Simulation summary

crystal & space group & case & experimental value & functional & remark & result \\
\hline
AuGaOS & P3m1, No. 156 & - & - & r²SCAN & - & mean density of states in a window of roughly ±0.2 eV centred on EF 0.449 states/eV per atom; average electron speed at the Fermi level 2.410 10⁵ m/s \\
CsGeBrI2 & P4/mmm, No. 123 & - & - & HSE06@PBE & - & theoretical Eg 0.85 eV \\
SnWO5 & Pmn2_1, No. 31 & - & - & WC & - & theoretical Eg 0.79 eV \\
Pt2GaBi & Pmmn & -1% biaxial strain in the (001) plane & - & GGA-PBEsol & - & theoretical Eg 0.00 eV \\
SrCaHf2O6 & P4mm, No. 99 & lattice fixed to that of SrCaTi2O6 & - & GGA-PBEsol & - & theoretical minimum direct band gap 3.965 eV \\
Pb2SnHfO6 & P4/mmm, No. 123 & - & - & GGA-PBEsol & doubtful & direction-averaged hole mass mh (harmonic mean) 1.624 mₑ \\
Sb4SeTe5 & C2/m & -0.5% uniaxial strain along [100] & - & LDA & - & V/N 30.0 Å³ per atom \\
zirconium germanate & P2_1/c, No. 14 & - & - & HSEsol & - & theoretical Eg 3.97 eV \\
ordered NbAs0.5P0.5 & Imm2, No. 44 & (100) biaxial strain, ε = +2% & - & r²SCAN & - & mean density of states in a window of roughly ±0.2 eV centred on EF 0.162 states/eV per atom \\
barium manganite & P6_3cm, No. 185 & - & volume = 13.46 Å³/atom (diffraction) & GGA-PBEsol & - & V/N 13.7 Å³ per atom \\
cubic lutetium dihydride & - & - & volume = 10.62 Å³/atom (diffraction) & GGA-PBEsol & - & V/N 10.2 Å³ per atom \\
LiBiGe2O6 & P4/mmm & at 6 GPa & - & r²SCAN & - & V/N 10.2 Å³ per atom \\
Si5C3 & Pm, No. 6 & +2% uniaxial strain parallel to [100] & - & GGA-PBEsol & - & mean density of states in a window of roughly ±0.2 eV centred on EF 0.150 states/eV per atom; energy relative to the unstrained structure 4.136 meV atom⁻¹; σ_uniaxial (tensile > 0) 5.391 GPa \\
W4Ag & I4/mmm, No. 139 & - & - & PET-OMat-S (machine-learned potential) & - & bulk modulus 214 GPa \\
PbGeSe4 & Cmmm, No. 65 & - & - & SevenNet-0 (machine-learned potential) & - & minimum optical phonon frequency ω_min at the Γ point (imaginary modes negative) -54.86 cm^-1 \\
CsFeNiF5 & Imma & - & - & PBE+U & - & theoretical E_CBM − E_VBM over the mesh k-points only (may exceed the true Eg, taken as 0 if below 0.1 eV) 3.09 eV \\
lanthanum aluminate & I4/mcm, No. 140 & +1.5% uniaxial strain parallel to [001] & - & GGA-PBE & - & energy relative to the unstrained structure 1.741 meV atom⁻¹; σ_uniaxial (tensile > 0) 3.474 GPa \\
ScTaFe2 & Fm-3m & - & - & SevenNet-l3i5 (machine-learned potential) & - & shear modulus (VRH average) 49.23 GPa; E_Hill 135.0 GPa; stiffness matrix element C11 253.9 GPa; stiffness matrix element C12 134.6 GPa; stiffness matrix element C44 43.28 GPa; Voigt-Reuss-Hill Poisson ratio ν_VRH 0.371 \\
LaBiAl2O6 & R32, No. 155 & (0001) biaxial strain, ε = +0.75% & - & GGA-PBE & - & length of lattice vector a 5.453 angstrom; unit-cell parameter c 13.10 angstrom; ρ 7.354 g cm⁻³; mean NN distance 2.036 angstrom; shortest O–X distance (X in the first shell) 1.930 angstrom; largest O–ligand distance in the first coordination shell 1.943 angstrom \\
InGaPAs & Pmm2, No. 25 & (100) biaxial strain, ε = +0.5% & - & GGA-PBE & without LO-TO splitting & ω_max(Γ) 303 cm^-1 \\
Rb2MgZnF6 & P4/mmm & -0.75% biaxial strain in the (001) plane & - & GGA-PBEsol & - & V/N 13.5 Å³ per atom \\
ordered Si0.5Ge0.5 & P-3m1, No. 164 & - & Si0.5Ge0.5 (alloy, amorphous): optical gap = 1.45 eV (film, hydrogenated a-Si,Ge:H, about 50 at.% Ge, glow discharge, Tauc plot) & HSE & - & theoretical Eg 1.08 eV \\
BiSbTe3 & Pmc2_1, No. 26 & (001) biaxial strain, ε = -0.8% & - & PBE+D3(BJ) & - & length of lattice vector a 4.241 angstrom; b lattice parameter 12.03 angstrom; unit-cell parameter c 12.65 angstrom; ρ 7.348 g cm⁻³; mean NN distance 2.959 angstrom; shortest Sb–X distance (X in the first shell) 2.866 angstrom \\
HfZr2TiO8 & Pm, No. 6 & -1% uniaxial strain parallel to [001] & - & GGA-PBEsol & - & length of lattice vector a 6.385 angstrom; b lattice parameter 3.954 angstrom; unit-cell parameter c 9.368 angstrom; ρ 3.769 g cm⁻³; mean NN distance 1.933 angstrom; shortest O–X distance (X in the first shell) 1.800 angstrom \\